Formula	Space group	System	Functional	Remark	Result	expt.
Al₂B₄N₃P₃	Amm2, No. 38	-	HSE06@PBE	-	calculated energy band gap 1.0 eV	-
ordered W₀.₂₅Mo₀.₇₅Se₂	P-6m2, No. 187	-	HSE	-	calculated energy band gap 1.4 eV	-
La2ScAl3O9	P-3m1	-	r²SCAN	-	m_h* (harmonic average over directions) 0.808 m_e	-
BrClPd	Cc, No. 9	uniaxially strained by +2% along [100]	HSE06@PBE	-	calculated energy band gap 2.0 eV	-
Ge₂PbSn₃	Imm2, No. 44	-	GGA-PBE	-	D(E) averaged from about 0.2 eV below to about 0.2 eV above E_F 0.118 states/eV per atom	-
scheelite-type KTcO4	I41/a	at 3 GPa	r²SCAN	without LO-TO splitting	highest optical phonon frequency at Γ 961 cm⁻¹	-
ordered Sn₀.₂Ge₀.₈Se₀.₂Te₀.₈	R3m, No. 160	uniaxially strained by -0.75% along [0001]	GGA-PBEsol	-	unit cell dimension a 4.178 angstrom; unit-cell edge length c 51.99 angstrom; theoretical density 6.331 g/cm3; mean nearest-neighbour (NN) spacing 2.840 angstrom; shortest bond length from Te to its first coordination sphere 2.839 angstrom; maximum distance from Te to its first-shell neighbors 3.106 angstrom	-
HgPb₅STe₅	Cm, No. 8	-	GLLB-SC	-	calculated energy band gap 1.3 eV	-
CuAu-I ordered In₀.₅Ga₀.₅As	P-4m2, No. 115	-	MACE-MPA-0 (machine-learned potential)	-	polycrystalline shear wave velocity 2.179 km/s; Debye temperature (elastic) 242.4 K	-
Ca2CdH6	I4/mmm	on the lattice of Ca2HgH6	HSEsol	-	calculated E_g^dir 1.885 eV	-
Al2AsSb	Pmn21	-3% uniaxial strain along [010]	GLLB-SC	-	calculated E_g^dir 1.698 eV	-
Cu₂O₄Zn	I4₁/a, No. 88	-0.5% equibiaxial strain in (110)	GGA-PBEsol	-	strain energy 0.289 meV per atom; mean biaxial stress (tension positive) -0.806 GPa	-
Al₅Co₂Rh₅Ti₂	P4mm, No. 99	-	rev-vdW-DF2	-	net magnetic moment μ 0.0 Bohr magnetons per atom	-
BaO₆ScSrTa	P4/nmm, No. 129	-	PW91	doubtful: it includes the strain energy of another functional's geometry	formation energy per atom -3.3 eV/atom	-
CHf₂S MAX phase	-	-	GGA-PBE	-	D(E) averaged from about 0.2 eV below to about 0.2 eV above E_F 0.171 states/eV per atom	-
BP	P-6m2, No. 187	-	HSE	-	calculated E_g^dir 1.249 eV	BP (F-43m): smallest direct gap 4.25 eV (film, photo- and electroreflectance)